When LaCu4Al6 [P-6m2] is calculated with DFT (r2SCAN) (remark: metallic, and in good metals electrons carry most of the heat), the bulk over shear modulus is 1.63, the longitudinal sound speed is 6.06 km/s, the transverse sound speed is 3.52 km/s, the mean sound speed is 3.91 km/s, the Debye temperature is 463 K and the minimum lattice thermal conductivity is 1.2 W/(m K). We ran DFT (r2SCAN) on Zr$_{4}$Rh [I4/m] (remark: metallic, and in good metals electrons carry most of the heat) and found that its bulk over shear modulus is 2.64, its longitudinal sound speed is 4.76 km/s, its transverse sound speed is 2.39 km/s, its mean sound speed is 2.68 km/s, its Debye temperature is 290 K and its minimum lattice thermal conductivity is 0.70 W/(m K). When TmMnO$_{3}$ [Pnma] is calculated with r2SCAN+U, the bulk over shear modulus is 2.30, the longitudinal sound speed is 5.94 km/s, the transverse sound speed is 3.12 km/s, the mean sound speed is 3.49 km/s, the Debye temperature is 467 K and the minimum lattice thermal conductivity is 1.4 W/(m K). We ran r2SCAN+rVV10 on C$_{8}$H$_{7}$EuO$_{9}$S [P-1] and found that its bulk over shear modulus is 2.33, its longitudinal sound speed is 4.51 km/s, its transverse sound speed is 2.36 km/s, its mean sound speed is 2.63 km/s, its Debye temperature is 357 K and its minimum lattice thermal conductivity is 1.1 W/(m K). When BaAs [P-6m2] is calculated with r2SCAN+rVV10, the bulk over shear modulus is 2.05, the longitudinal sound speed is 3.46 km/s, the transverse sound speed is 1.88 km/s, the mean sound speed is 2.10 km/s, the Debye temperature is 190 K and the minimum lattice thermal conductivity is 0.37 W/(m K). We ran r2SCAN+rVV10 on 2H-WTe$_{2}$ and found that its bulk over shear modulus is 1.25, its longitudinal sound speed is 2.98 km/s, its transverse sound speed is 1.85 km/s, its mean sound speed is 2.04 km/s, its Debye temperature is 206 K and its minimum lattice thermal conductivity is 0.43 W/(m K). Experimentally, WTe2 (Pmn21) has a Debye temperature of 134 K (from the heat capacity). We ran r2SCAN+rVV10 on BaIrSi [P4/nmm] (remark: metallic, and in good metals electrons carry most of the heat) and found that its bulk over shear modulus is 1.51, its longitudinal sound speed is 3.16 km/s, its transverse sound speed is 1.87 km/s, its mean sound speed is 2.07 km/s, its Debye temperature is 204 K and its minimum lattice thermal conductivity is 0.42 W/(m K). When LaYAuZn [F-43m] is calculated with DFT (r2SCAN) (remark: metallic, and in good metals electrons carry most of the heat), the bulk over shear modulus is 2.74, the longitudinal sound speed is 3.55 km/s, the transverse sound speed is 1.76 km/s, the mean sound speed is 1.98 km/s, the Debye temperature is 201 K and the minimum lattice thermal conductivity is 0.46 W/(m K).